We ran BLYP on the neutral P vacancy (VP) (site 1 of 5) in As1 Ga1 In5 P5 (Pmm2) (24-atom cell) and found that its calculated max. energy gap near E_F is 0.304 eV and its calculated energy separation between the highest filled and lowest empty states is 0.000 eV.

When a neutral As-on-P antisite defect (AsP) in As3 In4 P1 (Pmn21) (32-atom cell) is calculated with HSE06, the calculated max. energy gap near E_F is 0.588 eV and the calculated energy separation between the highest filled and lowest empty states is 0.588 eV.

We ran r2SCAN on Sc substituting for Sn in La2Sn2O7 (Fd-3m) (1 in 8) and found that its calculated max. energy gap near E_F is 3.659 eV and its calculated energy separation between the highest filled and lowest empty states is 0.000 eV. As measured, undoped La2Sn2O7 (pyrochlore, Fd-3m) has a band gap of 4.5 eV.

When Bi-site Ge (GeBi) in Bi2 O3 (Pbcn) (12.5% Ge) is calculated with r2SCAN+SOC, the calculated max. energy gap near E_F is 2.201 eV and the calculated energy separation between the highest filled and lowest empty states is 0.000 eV. In experiments on undoped Bi2 O3 (α, monoclinic, P21/c), the band gap is 2.85 eV.

We ran HSE06 on a neutral Mn vacancy (site 2 of 2) in Rb2Mn3Se4 (Ibam) (36-atom cell) (remark: not the ground state) and found that its calculated max. energy gap near E_F is 2.177 eV, its calculated energy separation between the highest filled and lowest empty states is 0.000 eV, its total spin moment per cell is 53 μ_B and its largest atomic spin magnetic moment is 4.474 μ_B.

When Ge3 Si6 Sn1 (Imm2) is calculated with r2SCAN+rVV10, the calculated max. energy gap near E_F is 0.216 eV and the calculated energy separation between the highest filled and lowest empty states is 0.216 eV.

We ran PBEsol on O-site As (As_O) (site 1 of 3) in Mg3 O8 V2 (Cmce) (1 in 16) and found that its calculated max. energy gap near E_F is 0.824 eV and its calculated energy separation between the highest filled and lowest empty states is 0.096 eV. In experiments on undoped Mg3 O8 V2 (Cmce), the optical gap is 3.85 eV (fundamental absorption boundary, optical absorption).

We ran HSE06 on F6 Mo1 Na2 (P-31m) and found that its calculated max. energy gap near E_F is 4.018 eV, its calculated energy separation between the highest filled and lowest empty states is 2.260 eV and its largest atomic spin magnetic moment is 1.306 μ_B.

We ran LDA on 2H-MoSe2 (P63/mmc) and found that its calculated max. energy gap near E_F is 0.702 eV and its calculated energy separation between the highest filled and lowest empty states is 0.702 eV. Experiment gives it a band gap of 1.1 eV (n-type).

We ran HSE06 on a neutral Ge-on-Ti antisite defect (GeTi) (site 1 of 2) in Ge2 Pt3 Si1 Ti3 (Imm2) (36-atom cell) and found that its calculated max. energy gap near E_F is 0.822 eV and its calculated energy separation between the highest filled and lowest empty states is 0.822 eV.

When H4 La2 Po1 (R-3m) is calculated with N12, the calculated max. energy gap near E_F is 1.293 eV and the calculated energy separation between the highest filled and lowest empty states is 1.293 eV.

When Cu substituting for Cd in CdSnGe2O7 (Imma) (1 in 4) is calculated with r2SCANh (remark: doubtful: the cell's symmetry or starting geometry may have kept it from a lower structure), the calculated max. energy gap near E_F is 2.197 eV and the calculated energy separation between the highest filled and lowest empty states is 2.197 eV.

When S substituting for O (site 1 of 3) in MgLa2HfO6 (P21/c) (1 in 24) is calculated with HSE06, the calculated max. energy gap near E_F is 5.389 eV and the calculated energy separation between the highest filled and lowest empty states is 5.389 eV.

When a neutral Ge vacancy in Sr3Ga3Ge2TaO14 (P321) (46-atom cell) is calculated with PBEsol (remark: doubtful), the calculated max. energy gap near E_F is 0.739 eV.

When YSc3Al2N6 (C2/m) is calculated with SCAN+rVV10, the calculated max. energy gap near E_F is 0.754 eV and the calculated energy separation between the highest filled and lowest empty states is 0.754 eV.

When Ga-site Zn (ZnGa) (site 1 of 5) in Al1 As4 Ga5 Sb2 (P3m1) (1 in 20) is calculated with HSE06, the calculated max. energy gap near E_F is 0.530 eV and the calculated energy separation between the highest filled and lowest empty states is 0.000 eV.

When Si-site Sb (SbSi) (site 2 of 2) in As4 Be1 Mg1 Si2 (I-4) (1 in 16) is calculated with r2SCAN, the calculated max. energy gap near E_F is 0.908 eV and the calculated energy separation between the highest filled and lowest empty states is 0.000 eV.

When N-site P (PN) (3-fold site) in H8 K1 N3 (C2221) (1 in 18) is calculated with DD-RSH-CAM, the calculated max. energy gap near E_F is 5.315 eV and the calculated energy separation between the highest filled and lowest empty states is 5.315 eV.

When Sn-site Sb (SbSn) in Fe1 La1 O6 Sn1 Sr1 (Pc) (1 in 4) is calculated with HISS (remark: not the ground state; doubtful: the cell isn't fully relaxed), the calculated max. energy gap near E_F is 2.685 eV, the calculated energy separation between the highest filled and lowest empty states is 2.685 eV, the total spin moment per cell is 19 μ_B and the largest atomic spin magnetic moment is 4.240 μ_B.

We ran DD-RSH-CAM on Sc-site Ga (GaSc) in Cl1 S1 Sc1 (Pmmn) (1 in 8) and found that its calculated max. energy gap near E_F is 3.321 eV and its calculated energy separation between the highest filled and lowest empty states is 3.321 eV.

When K-site Ca (CaK) in Cs1 K2 O8 P2 Sc1 (P-3m1) (1 in 4) is calculated with r2SCAN+D3(BJ)-ATM, the calculated max. energy gap near E_F is 4.644 eV and the calculated energy separation between the highest filled and lowest empty states is 0.000 eV.

We ran PBEsol on Cd2ZnSeTe2 (I-4m2) and found that its calculated max. energy gap near E_F is 0.570 eV and its calculated energy separation between the highest filled and lowest empty states is 0.570 eV.

When Ge substituting for In in BaCu3InS4 (Ama2) (1 in 4) is calculated with HSE06, the calculated max. energy gap near E_F is 1.106 eV and the calculated energy separation between the highest filled and lowest empty states is 0.000 eV. Experiment gives undoped BaCu3InS4 (Ama2) a band gap of 2.02 eV (UV-vis diffuse reflectance).

We ran HSE06 on a neutral Si-on-Ge antisite defect (SiGe) (site 3 of 3) in Ge3 Si11 (Cm) (28-atom cell) and found that its calculated max. energy gap near E_F is 1.143 eV and its calculated energy separation between the highest filled and lowest empty states is 1.143 eV.